Simulation summary

When AsAl2BN4 [Cm] (at 6 GPa) is calculated with HSE06@PBE, the calculated minimum direct band gap is 2.851 eV.
When MgPb<sub>2</sub>S<sub>2</sub>Se [P-3m1] is calculated with PBE0, the calculated minimum direct band gap is 1.910 eV.
We ran r²SCAN on PbSrTiZrO6 [F-43m] and found that its calculated minimum direct band gap is 2.977 eV.
We ran r2SCANh on ordered Na<sub>0.5</sub>K<sub>0.5</sub>Cl<sub>0.5</sub>I<sub>0.5</sub> [R3m] (external pressure of 2 GPa) and found that its calculated minimum direct band gap is 4.786 eV.
When rocksalt barium sulphide [Fm-3m] (uniaxially strained by +2% along [001], zero transverse strain) is calculated with PBE+D3, the calculated minimum direct band gap is 2.357 eV. In experiments on unstrained BaS (NaCl type, Fm-3m), the smallest direct gap is 3.94 eV (single crystal, 2 K, direct gap at X point).
When Bi2ScAlO6 [P4/mmm] (at 16 GPa) is calculated with HSE, the calculated minimum direct band gap is 2.232 eV.
When LiBC (lithium borocarbide) [P6<sub>3</sub>/mmc] is calculated with HSE, the calculated minimum direct band gap is 1.907 eV.
When In<sub>6</sub>GaP<sub>7</sub> [R3m] is calculated with PBE0, the calculated minimum direct band gap is 1.958 eV.
When a freestanding sheet of HfSeTe is calculated with RPBE, the calculated minimum direct band gap is 0.855 eV.
When Bi<sub>7</sub>Cs<sub>3</sub>Se<sub>12</sub> [Cm] is calculated with HSE06@PBE, the calculated minimum direct band gap is 1.049 eV.
When Li2GaAlO4 [C2/m] (+2% biaxial strain in the (001) plane) is calculated with GGA-PBE, the calculated minimum direct band gap is 4.529 eV.
When AsAlO<sub>3</sub> [R3m] (external pressure of 4.5 GPa) is calculated with GW (G0W0 from PBE), the calculated minimum direct band gap is 6.251 eV.
When ordered ScGa<sub>0.5</sub>Al<sub>0.5</sub>O<sub>3</sub> [P-6m2] (uniaxially strained by -2.25% along [1-100], zero transverse strain) is calculated with r²SCAN, the calculated minimum direct band gap is 4.170 eV.
We ran GGA-PBE on K2NaCl3 [I4/mmm] and found that its calculated minimum direct band gap is 4.878 eV.
When LaN<sub>3</sub>O<sub>6</sub> [R3m] (-3.6% isotropic strain within the (0001) plane) is calculated with B3LYP, the calculated minimum direct band gap is 4.588 eV.
When rock-salt MgSe [Fm-3m] is calculated with GW (G0W0 from PBEsol), the calculated minimum direct band gap is 3.767 eV. Measurements on MgSe (zinc blende, F-43m) find a band gap of 4.05 eV (300 K).
We ran GGA-PBE on zincblende cadmium telluride [F-43m] (-1.2% isotropic strain within the (001) plane) and found that its calculated minimum direct band gap is 0.574 eV. Experiment gives unstrained CdTe (zincblende, F-43m) a band gap of 1.49 eV (298 K, direct).
We ran optB88-vdW on ZrSSe [P3m1] and found that its calculated minimum direct band gap is 1.229 eV.
When PbCdI4 [P3m1] (+3.6% biaxial strain in the (0001) plane) is calculated with PBE+D3(BJ), the calculated minimum direct band gap is 1.966 eV.
We ran r²SCAN on cubic lithium bismuthide (+2.4% isotropic strain within the (001) plane) and found that its calculated minimum direct band gap is 1.434 eV.
We ran GGA-PBE on Pb6HgZnSe8 [P2/m] (-2.4% biaxial strain in the (001) plane) and found that its calculated minimum direct band gap is 0.511 eV.
We ran GGA-PBE on ordered Mg<sub>2</sub>Sn<sub>0.5</sub>Si<sub>0.5</sub>O<sub>4</sub> [P2/m] and found that its calculated minimum direct band gap is 3.355 eV.
When SnZrS<sub>2</sub>Se<sub>2</sub> [P3m1] (uniaxially strained by +2% along [1-100], zero transverse strain) is calculated with HSE06@PBE, the calculated minimum direct band gap is 2.041 eV.
When AlGa<sub>2</sub>BN<sub>4</sub> [Cm] (external pressure of 4.5 GPa) is calculated with HSE, the calculated minimum direct band gap is 3.031 eV.
We ran GGA-PBE on LaTaO<sub>4</sub> (lanthanum tantalate) [P-4m2] (lattice fixed to that of LuTaO<sub>4</sub>) and found that its calculated minimum direct band gap is 1.905 eV.
When In2PCl [Pmn21] is calculated with r²SCAN, the calculated minimum direct band gap is 0.685 eV.
When ordered PbZr<sub>0.5</sub>Ti<sub>0.5</sub>O<sub>3</sub> [P4mm] (-3.6% isotropic strain within the (100) plane) is calculated with GGA-PBEsol, the calculated minimum direct band gap is 2.163 eV.
When ordered Sn<sub>0.5</sub>Ge<sub>0.5</sub>O<sub>2</sub> [P-3m1] (+2% biaxial (0001) strain at constant perpendicular cell length) is calculated with HSE, the calculated minimum direct band gap is 2.610 eV.
When NaLaTi2O6 [P4/mmm] (+2% biaxial strain in the (110) plane) is calculated with RPBE, the calculated minimum direct band gap is 2.082 eV.
When Al<sub>3</sub>In<sub>3</sub>PAs<sub>5</sub> [P3m1] (+3% isotropic strain within the (0001) plane) is calculated with r²SCAN, the calculated minimum direct band gap is 1.018 eV.
We ran HSE on ordered W<sub>0.75</sub>Mo<sub>0.25</sub>S<sub>2</sub> [P-6m2] and found that its calculated minimum direct band gap is 1.787 eV. In experiments on W0.75Mo0.25S2 (alloy, P63/mmc), the band gap is 2.27 eV (1 layer, 300 K, scanning tunnelling spectroscopy).
When Sn2Si3Ge5 [Cm] is calculated with r²SCAN, the calculated minimum direct band gap is 0.521 eV.